First-principles data

DFT-PBEsol gives In2S3 (R-3c) (+3.6% shear strain between [11-20] and [1-100]) a directional harmonic mean hole mass ⟨1/mh*⟩⁻¹ of 0.636 m0, a strain energy of 2.349 meV/atom and a shear component of the stress tensor of 0.952 GPa.
DFT-HSE06 predicts that BaCu2Si (#59) has a DOS within ~0.2 eV of EF of 0.238 states/eV per atom.
rev-vdW-DF2 gives PdTeO3 (#11) a calculated E_gap of 0.52 eV.
DFT-PBEsol gives CdPb2SnS4 (#12) a lowest zone-center optical phonon frequency (negative if imaginary) of 51.74 cm^-1.
PET-MAD-S 1.6 (machine-learned potential) gives ZnSnN2 (#160) a lowest zone-center optical phonon frequency (negative if imaginary) of 97.14 cm^-1.
SevenNet-l3i5 (machine-learned potential) gives HfZrCo2Pt2Zn2 (#115) a lowest zone-center optical phonon frequency (negative if imaginary) of 26.88 cm^-1.
GFN1-xTB (tight binding) gives In4NP3 (#156) a single-crystal elastic constant C44 of 15.65 GPa, a VRH Poisson's ratio of 0.347, a theoretical Vickers hardness (Hv, empirical model) of 3.335 GPa, a polycrystalline longitudinal sound velocity of 4.432 km/s, a polycrystalline transverse sound velocity of 2.143 km/s and a ΘD (elastic) of 247.1 K.
r2SCAN50 predicts that AgZnNbO4 (I-4) (on the lattice of AgZnVO4) has a calculated direct gap Eg,dir of 7.736 eV.
Experimentally, unstrained ReSTe (F-43m) has a volume of 21.19 Å³/atom (diffraction). DFT-r2SCAN gives ReSTe (#216) (under uniaxial strain of +1.5% in the [110] direction) an atomic volume of 21.9 A^3/atom.
r2SCAN+SOC gives CdHgS2 (Pna21) (+0.75% biaxial strain in the (001) plane) a calculated direct gap Eg,dir of 0.695 eV.
LDA+SOC gives Ta2Mn3Al (#123) (-2.4% biaxial strain parallel to (110)) a DOS within ~0.2 eV of EF of 1.024 states/eV per atom, a largest on-site spin moment of 0.647 Bohr magnetons and a largest orbital moment magnitude on any atom of 0.035 Bohr magnetons.
DFT-r2SCAN gives ZrMo3 (#225) an atomic volume of 16.8 A^3/atom.
DFT-r2SCAN gives sulvanite-type Cu3NbTe4 (#215) a DOS within ~0.2 eV of EF of 0.156 states/eV per atom.
vdW-DF2 gives B2Al5As4Sb3 (#160) (remark: doubtful: it includes the strain energy of another functional's geometry) a ΔEf of -0.10 eV atom⁻¹.
DFT-r2SCAN predicts that Nb4MoGa (P4/mcc) has a ΔEf of 0.06 eV atom⁻¹.
DFT (LDA) gives Sr4In3Al (#25) (+2.4% shear deformation between [100] and [001]) a calculated E_gap of 0.00 eV.
DFT-PBEsol predicts that Cd2CoC10N4O8H14Cl4 (#2) has a net magnetic moment μ of 0.02 μ_B/atom.
TPSS gives Nb2Co3Al (#123) (remark: doubtful: it includes the strain energy of another functional's geometry) a ΔEf of -0.26 eV atom⁻¹.
DFT-r2SCAN predicts that Mn6FeCo5 (#71) has a DOS within ~0.4 eV of EF of 0.649 states/eV per atom, a spin polarisation in the vicinity of the Fermi level of 75.45 % and a largest on-site spin moment of 3.064 Bohr magnetons.
TM predicts that AuNiP (#129) has a DOS within ~0.2 eV of EF of 0.690 states/eV per atom.
DFT (LDA) predicts that BaFeRhO6 (#149) (at 1.5 GPa) has an atomic volume of 13.1 A^3/atom.
DFT-PBEsol predicts that HfTiCoSi2 (#119) has an atomic volume of 15.5 A^3/atom.
DFT-r2SCAN predicts that CuNb13O33 (C2/m) (+1.5% biaxial strain in the (100) plane) has a strain energy of 5.633 meV/atom and a half-trace of the in-plane stress tensor (compression negative) of 4.159 GPa.
DFT-r2SCAN gives CaGe4O9 (#5) (-0.5% biaxial strain parallel to (010)) a strain energy of 0.569 meV/atom and a half-trace of the in-plane stress tensor (compression negative) of -1.182 GPa.
DFT-r2SCAN gives BaMnNiAs2 (I-4m2) (spins 120° spiral) (remark: doubtful) a relative total energy (ferromagnetic start = 0) of 23.51 meV per Mn atom.
CHGNet 0.3.0 (machine-learned potential) gives Co6CuAg (#25) (at 7.5 GPa) an atomic volume of 11.5 A^3/atom.
r2SCAN+D3(BJ) predicts that ZrSeHBr (#160) has a ρ_calc of 5.487 g cm⁻³, a mean NN distance of 2.404 Å, an a of 3.590 Å, a lattice parameter c of 20.42 Å and an avg. NN distance at the Zr site (3 neighbors) of 2.075 Å.
DFT-r2SCAN gives Rb2SCl4Br2 (I4/mmm) a directional harmonic mean hole mass ⟨1/mh*⟩⁻¹ of 1.484 m0.
DFT-PBEsol gives LaTaO4 (#88) (at 15 GPa) a directional harmonic mean hole mass ⟨1/mh*⟩⁻¹ of 2.039 m0.
SevenNet-0 (machine-learned potential) predicts that MnAg2 (#12) (remark: without LO-TO splitting) has a highest Γ-point phonon frequency of 179 cm^-1.
rev-vdW-DF2 gives CrPTe3 (#12) an atomic volume of 27.0 A^3/atom.
SevenNet-0 (machine-learned potential) predicts that AgCuHgSnTe4 (#82) has a G_VRH of 8.74 GPa, an E_VRH of 24.45 GPa, a single-crystal elastic constant C11 of 49.27 GPa, a single-crystal elastic constant C12 of 37.62 GPa, a single-crystal elastic constant C13 of 36.25 GPa and a single-crystal elastic constant C33 of 45.34 GPa.